Calculated properties

Within r²SCAN, Sr$_2$Mn$_2$CuAs$_2$O$_2$ [I$\bar{4}$m2] is found to have an average volume per atom of 17.0 Å³/atom. Experimentally, NiBr2 (R-3m) has a volume of 24.21 Å³/atom (diffraction). Within r²SCAN+rVV10, CdCl2-type NiBr2 [R-3m] is found to have an average volume per atom of 25.4 Å³/atom. Experimentally, MgCr2O4 (Fd-3m) has a volume of 10.33 Å³/atom (diffraction). Within r²SCAN+U, MgCr$_2$O$_4$ [P2/m] is found to have an average volume per atom of 10.1 Å³/atom. Within r²SCAN+rVV10, Pb6Al2Ge6O21 [P321] is found to have an average volume per atom of 14.1 Å³/atom. Within GGA-PBE, Li2Cu2HfSe4 [Pban] is found to have an average volume per atom of 22.7 Å³/atom. LiEuTe [Pnma] was studied in GGA-PBE, where its average volume per atom equals 26.4 Å³/atom. Within r²SCAN, TcMnAl2 [Fm-3m] is found to have an average volume per atom of 13.8 Å³/atom. Within r²SCAN, RbCu$_4$S$_3$ [P4/mmm] is found to have an average volume per atom of 17.9 Å³/atom.